{"formula": "wurtzite-stannite copper zinc silicon selenide", "case": "Mn-on-Si substitution (MnSi), 1 in 4", "xc": "r2SCAN", "theoretical widest gap near the Fermi level [eV]": 0.814, "theoretical gap between filled and empty levels [eV]": 0.000, "measured": "undoped Cu2ZnSiSe4 (wurtz-stannite, Pmn21): band gap 2.15 eV (indirect, E perpendicular to c, extrapolated to 0 K)"}
{"formula": "InHf4Te8", "sg": "R-3m, #166", "case": "neutral Hf-site vacancy (VHf) (site 2 of 2), 26-atom cell", "xc": "HSE06", "density of states within about 0.4 eV of the Fermi level [states/eV per atom]": 0.291}
{"formula": "Al3Co3Ti2", "sg": "P4mm, #99", "case": "Pb-on-Al substitution (PbAl) (12-fold site), 1 in 12", "xc": "WC", "remark": "doubtful: it includes the strain energy of another functional's geometry", "substitution energy [eV]": 1.68}
{"formula": "Al5PtCo4", "sg": "P4/mmm, #123", "xc": "PET-OMat-S (machine-learned potential)", "elastic constant C44 [GPa]": 114.6, "Poisson's ratio (Hill average)": 0.282, "longitudinal speed of sound in a polycrystal [km/s]": 6.227, "transverse speed of sound in a polycrystal [km/s]": 3.433, "elastic Debye temperature [K]": 494.4}
{"formula": "silicon dioxide (SiO2)", "sg": "R32, #155", "case": "(10-10) slab, 4.6 Å film", "xc": "LDA", "theoretical smallest direct gap [eV]": 3.571, "measured": "bulk SiO2 (P42/mnm): optical gap 8.75 eV (single crystal, 290 K, optical absorption threshold)"}
{"formula": "Sn6CuAu3Ni2", "sg": "P-3m1, #164", "case": "neutral Sn-site vacancy (VSn) (site 1 of 3), 36-atom cell, from the pure elements", "xc": "PET-OMat-S (machine-learned potential)", "formation energy [eV]": 1.18}
{"formula": "ordered TaW0.75Mo0.25", "sg": "Pmmm, #47", "case": "Hf-on-Ta substitution (HfTa) (next to 4 Mo and 4 W), 1 in 16", "xc": "PBEsol", "substitution energy [eV]": 0.60}
{"formula": "InTi", "sg": "Pmma, #51", "case": "(100) slab, 9.7 Å film", "xc": "LDA", "remark": "doubtful: it includes the strain energy of another functional's geometry", "surface energy [J/m²]": 1.41}
{"formula": "CdGa5Al5O16", "sg": "Cm", "xc": "TPSSh", "theoretical widest gap near the Fermi level [eV]": 3.682, "theoretical gap between filled and empty levels [eV]": 3.682}
{"formula": "RhLaAsO", "sg": "P4/nmm, #129", "xc": "mBEEF", "density of states within about 0.2 eV of the Fermi level [states/eV per atom]": 0.540}
{"formula": "NaPbIrH6", "sg": "F-43m", "case": "(110) surface, 7.8 Å film", "xc": "PBEsol", "ionization energy [eV]": 4.67}
{"formula": "Mg3Y2Au4", "sg": "P-3m1", "case": "(11-20) surface, 9.5 Å film", "xc": "r2SCAN", "remark": "doubtful", "density of states within about 0.2 eV of the Fermi level [states/eV per atom]": 0.561}